Simulation summary

When BaSr in P-6m2 is calculated with HSEsol, the calculated E_gap is 0.0 eV.
When intermetallic ZrCdZn₂ in F-43m is calculated with PBEsol, the calculated E_gap is 0.0 eV.
When Al3P2Sb in I-4m2 (+2% uniaxial strain along [001]) is calculated with PBEsol (remark: without LO-TO splitting), the highest optical phonon frequency at Γ is 412 1/cm.
We ran B3PW91 on ordered CuIn₀.₅Ga₀.₅SeTe in C2 and found that its calculated Eg^dir is 1.204 eV.
We ran r²SCAN+D3(BJ) on ordered Mg₀.₅Cd₀.₅S₀.₇₅Se₀.₂₅ in Cm (remark: doubtful: it includes the strain energy of another functional's geometry) and found that its enthalpy of formation is -1.2 eV per atom.
When Pb₂ZnSn₃S₆ (lead zinc tin sulfide) in C2/m is calculated with HSEsol, the calculated E_gap is 0.6 eV.
We ran SOGGA on intermetallic MgPt₂In in P4/mmm and found that its cell volume per atom is 16 Å³ per atom.
As measured, PdCdF6 (R-3) has a volume of 13.40 Å³/atom (diffraction). We ran LDA on PdCdF₆ (palladium cadmium fluoride) in R-3 and found that its cell volume per atom is 13 Å³ per atom.
When SrSbBiO₆ in P312 is calculated with HISS, the calculated Eg^dir is 4.166 eV.
When ZrVB₄ (zirconium vanadium boride) in P6/mmm (1/1 superlattice) is calculated with HISS, the calculated E_gap is 0.0 eV.
When Cu2HgSiSeTe3 in Cm (-1.2% uniaxial strain along [100]) is calculated with PBEsol, the electronic DOS in a window of about ±0.2 eV centered on the Fermi energy is 0.025 states/eV per atom, the strain energy is 0.699 meV atom⁻¹ and the uniaxial tensile stress (negative in compression) is -0.726 GPa.
We ran vdW-DF-cx on VTe₂ (vanadium telluride) in P-6m2 (cell parameters taken from MoTe₂) and found that its calculated E_gap is 0.0 eV.
Measurements on CoS (P63/mmc) find a volume of 12.66 Å³/atom (diffraction). We ran SevenNet-0 (machine-learned potential) on NiAs-type CoS and found that its cell volume per atom is 13 Å³ per atom.
When CaBaPBr in R3m is calculated with PET-OMat-S+D3(BJ) (machine-learned potential), the K0 is 33 GPa.
We ran MACE-MPA-0 (machine-learned potential) on Ga3Al3N2As4 in P3m1 and found that its cell volume per atom is 19 Å³ per atom.
When BaN3Cl in P21/m is calculated with r2SCAN, the calculated E_gap is 4.5 eV.
When Sc5YN6 in P2/m is calculated with r2SCAN, the cell volume per atom is 12 Å³ per atom.
We ran WC on GaLuB₂O₆ in R-3 and found that its calculated Eg^dir is 4.988 eV.
When intermetallic ScPd₄Au in F-43m is calculated with HSE06, the cell volume per atom is 17 Å³ per atom.
We ran TM on Ni₅ZnSe (nickel zinc selenide) in P4/mmm (remark: doubtful: the average over energy may be far from the value at the Fermi level itself, and can even change the other way) and found that its electronic DOS in a window of about ±0.2 eV centered on the Fermi energy is 0.459 states/eV per atom.
We ran PBEsol on SrBa₅SSe₃Te₂ in Cm and found that its ε(0) is 14.
When ZrTiPtSe6 in P3m1 is calculated with rVV10 (remark: without LO-TO splitting), the highest optical phonon frequency at Γ is 260 1/cm.
We ran SevenNet-0 (machine-learned potential) on GeSi₆C in R3m (under 10 GPa) (remark: without LO-TO splitting) and found that its highest optical phonon frequency at Γ is 691 1/cm.
Experimentally, unstrained ZnS (zinc blende, F-43m) has a band gap of 3.68 eV (direct, bulk). When ZnS (zinc sulfide) in P3m1 (+0.8% equibiaxial strain in (0001)) is calculated with GW (G0W0@PBE), the calculated Eg^dir is 3.283 eV.
We ran SevenNet-l3i5 (machine-learned potential) on HfW₂C₃ (hafnium tungsten carbide) in P-3m1 and found that its lowest q = 0 optical phonon frequency ν_opt (minus sign if imaginary) is 60.01 1/cm.
We ran HSE06 on CuV₂O₆ (copper vanadium oxide) in P-1 (+0.5% [001] uniaxial strain) and found that its calculated E_gap is 3.5 eV.
We ran LDA on Ga₆InAs₅Sb₂ in Imm2 (+1% equibiaxial strain in (001)) and found that its calculated E_gap is 0.0 eV.
We ran HSE06 on B₂PBi in R3m and found that its calculated Eg^dir is 1.267 eV.
When FrPtF₆ (francium platinum fluoride) in R-3m (ε_biax = +2% in the (0001) plane, all other strains zero) is calculated with r2SCAN (remark: without LO-TO splitting), the highest optical phonon frequency at Γ is 627 1/cm.
When Sc₂MgGeO₆ in P-3m1 (+1.6% equibiaxial strain in (0001)) is calculated with r2SCAN, the cell volume per atom is 12 Å³ per atom.
We ran HSE06 on CdNaPO₄ in I-4 (+1.5% equibiaxial strain in (100)) and found that its calculated E_gap is 4.8 eV.
We ran r2SCAN on La2AgAuO6 in Pm and found that its cell volume per atom is 15 Å³ per atom.